Calculated properties

In the lab, CsErZnSe3 (Cmcm) shows an optical gap of 2.56 eV (for the face normal to the 10.9 Å axis, at an unstated temperature, by optical absorption, on a single crystal). Within SCAN, orthorhombic CsErZnSe3 in Cmcm (remark: 4f levels left out) is found to have a theoretical E_g^dir of 2.61 eV.